At the rSCAN level, a neutral antimony antisite on the bismuth site (Sb_Bi) in Bi1 S3 Sb1 (C2) (30 atoms per supercell, pure elements as reference) (remark: doubtful: it includes the strain energy of another functional's geometry) shows a defect formation energy of 0.30 eV.

According to PBEsol, Mn2FeCo (Immm) has an a-axis length of 2.725 Å, a b lattice parameter of 3.948 Å, a c of 7.976 Å, a density of 8.696 g/cm^3, a mean NN distance of 2.399 Å and a shortest interatomic distance of 2.399 Å.

At the PW91 level, the (11-20) facet of Ir1 Ru1 (P-6m2) (slab thickness = 6.8 Å) (remark: doubtful: it includes the strain energy of another functional's geometry) shows a surface formation energy of 3.44 J m-2.

According to PBE+D3(BJ), InTe (R3m) has a calculated minimum direct band gap of 0.218 eV. Experimentally, InTe (tetragonal TlSe-type, I4/mcm) has a band gap of 0.4 eV (77 K, scanning tunnelling spectroscopy).

According to PBE, the (110) facet of B1 sodium chloride (slab thickness = 4.0 Å) has an electron affinity (EA) of 2.05 eV. Experimentally, NaCl (Fm-3m) has an electron affinity of 0.5 eV (single crystal, from Ag vacuum threshold minus Ag contact barrier, internal photoemission threshold).

At the MACE-MPA-0+D3(BJ) (machine-learned potential) level, Bi3Sb3SeS2Te6 (Cm) shows a bulk modulus B of 34 GPa.

According to PBE, the (100) facet of TiSi (titanium monosilicide) (Cmmm) (slab thickness = 9.0 Å) has an electronic DOS in a window of about ±0.2 eV centered on the Fermi energy of 0.769 states/eV per atom.

At the MACE-MPA-0 (machine-learned potential) level, the (100) facet of Ge1 Si4 (C2/m) (H-terminated 5.6 Å slab) shows a γ (relative to bulk and molecular H2) of 0.213 J m-2.

According to PBE, C1 Hf1 N4 Zr4 (Cm) has an a-axis length of 10.80 Å, a b lattice parameter of 3.260 Å and a c of 7.987 Å.

At the r2SCAN level, a neutral silicon vacancy (V_Si) (site 3 of 5) in Ge1 Si3 (R3) (24-atom supercell, Si-rich conditions) (remark: doubtful: it includes the strain energy of another functional's geometry) shows a defect formation energy of 4.07 eV.

At the PBE+D3(BJ) level, a neutral Hg interstitial in CdHg3I3Br5 (Pmm2) (24-atom cell) shows a displacement d_max of the most displaced host atom of 1.100 Å.

According to MACE-MPA-0 (machine-learned potential), the (11-20) surface of NaSbSeTe (R3m) (4.2 Å film) has a surface formation energy of 0.17 J m-2.

According to PBE+U, oxygen-site nitrogen (N_O) (3-fold site) in NaBiTi2O6 (sodium bismuth titanate) (C2/m) (on 1 of 18 sublattice sites) has a total spin moment m_s of the cell of 0.998 Bohr magnetons and a highest spin moment of any atom of 0.312 Bohr magnetons.

According to PBE, Ru4Pb4O13 (I-4m2) has an electronic DOS in a window of about ±0.4 eV centered on the Fermi energy of 0.542 states/eV per atom.

At the LDA level, a two-dimensional crystal of Janus SnSSe (P3m1) (N = 5 layers) (remark: doubtful) shows an ionization potential of 5.45 eV.

According to PBE+D3(BJ), Hf1 Se6 Sn2 (C2/m) has an atomic volume of 25.3 Å³ per atom.